First-principles data

r2SCAN+U predicts that FeO (I-4m2) has a density of 4.98 g cm⁻³ and a formation energy ΔE_cp relative to the most competing phases of 69 meV atom⁻¹. Measurements on FeO (Fm-3m) find a density of 5.74 g/cm³.
HSE06+D3 gives NbSeO4 (P1, #1) a calculated lowest direct bandgap of 1.21 eV and a density of 4.25 g cm⁻³.
DFT (r2SCAN) predicts that Nb4Ge3 (P-31m, #162) has a magnetization M of 0.00 μ_B/atom.
DFT (r2SCAN) predicts that FeRhAl2 (P4/nmm) (remark: the magnetic order is undecided) has a maximum on-site magnetic moment of 2.62 μB, a saturation magnetic polarisation J_s of 0.52 T, an absolute spin polarisation at the Fermi level of 25 % and an energy of the lowest non-ferromagnetic order relative to the ferromagnetic state of 1 meV per magnetic atom.
r2SCAN+rVV10 gives CaMgTe2 (P3m1, #156) a density of 3.98 g cm⁻³, a formation energy ΔE_cp relative to the most competing phases of 115 meV atom⁻¹ and an E_coh per atom of 3.62 eV per atom.
DFT (r2SCAN) gives AlTi3N5 (P3m1, #156) a ΔH_f of -1.62 eV per atom.
DFT (r2SCAN) gives a (1 0 -1) slab of iron monosilicide (FeSi) (P21/c, #14) a surface energy γ of 1.66 J/m².
DFT (r2SCAN) predicts that Ba2ScCrN4 (P-1, #2) has a volume of 16.7 Å^3/atom.
r2SCAN+rVV10 predicts that ZnGa2As2 (Pmn21, #31) has a magnetization M of 0.00 μ_B/atom.
DFT (r2SCAN) gives LaFe5P3 (Pnma, #62) a bulk modulus K of 114 GPa.
DFT (r2SCAN) gives MgVN2 (P63/mmc) (no spin) a ΔH_f of -1.12 eV per atom.
DFT (r2SCAN) gives Sc4NbB4O3 (P-3m1) a magnetization M of 0.00 μ_B/atom.
r2SCAN+U predicts that BaCu2O3 (I41/amd, #141) has a maximum on-site magnetic moment of 0.61 μB, a saturation magnetic polarisation J_s of 0.00 T and an energy of the lowest non-ferromagnetic order relative to the ferromagnetic state of -34.6 meV per magnetic atom.
DFT (r2SCAN) gives Fe2AgGe (Pmn21, #31) a volume of 14.4 Å^3/atom.
DFT (r2SCAN) gives Cu2RuWO6 (P-1, #2) a magnetization M of 0.00 μ_B/atom.
r2SCAN+rVV10 gives SnSiO4 (Cmcm, #63) a volume of 11.6 Å^3/atom.
hybrid DFT (HSE06) gives double perovskite Ba2ScSbO6 a calculated lowest direct bandgap of 5.40 eV and a calculated band gap with SOC of 5.34 eV. In experiments on it, the band gap is 4.2 eV (powder, diffuse reflectance).
DFT (r2SCAN) predicts that Co4Ge (I4/m, #87) has a bulk modulus K of 176 GPa.
r2SCAN+U gives MnSnO4 (P21/c) a volume of 10.7 Å^3/atom.
DFT (r2SCAN) predicts that Hf5Fe2Cu (Cmcm) has a ΔH_f of -0.03 eV per atom.
DFT (r2SCAN) predicts that the (10-11) Cs6Ti7Te14 surface (R-3, #148) has a vacuum work function of 3.00 eV.
DFT (r2SCAN) gives the (1 0 0) Ba8Ta9O27 surface (P4/mmm, #123) a vacuum work function of 1.99 eV.
r2SCAN+rVV10 gives AgGaSnO2 (I212121) a volume of 14.9 Å^3/atom.
r2SCAN+rVV10 gives NiMnS2 (Pmma) a calculated band-gap energy of 0.42 eV.
r2SCAN+U gives SnV3O8 (P1, #1) a bulk modulus K of 207 GPa.
r2SCAN+rVV10 predicts that AlCrGeSe5 (C2/m, #12) (remark: the magnetic order is undecided) has a magnetization M of 0.00 μ_B/atom.
DFT (r2SCAN) gives Co2O3 (R-3c) (plane: (0 0 1), along: 1 0 0) a theoretical shear strength of the (001) planes in the a direction of 34.4 GPa and a shear strain γ at the maximum of the stress–strain curve of 22 %.
r2SCAN+rVV10 predicts that CuCo2Se3 (R3m, #160) has a ΔH_f of -0.20 eV per atom.
DFT (r2SCAN) gives Sc3AlN4 (P63mc) a density of 3.96 g cm⁻³, a formation energy ΔE_cp relative to the most competing phases of 158 meV atom⁻¹ and an E_coh per atom of 6.24 eV per atom.
DFT (r2SCAN) gives PtHfIrO6 (Pmn21) a density of 10.78 g cm⁻³, a formation energy ΔE_cp relative to the most competing phases of 55 meV atom⁻¹ and an E_coh per atom of 5.76 eV per atom.
r2SCAN+U predicts that Na2Mn(SeO4)2·2H2O (P21/c) has a bulk modulus K of 42 GPa.
DFT (r2SCAN) predicts that nickel beryllide (NiBe) (P213, #198) has a volume of 9.0 Å^3/atom.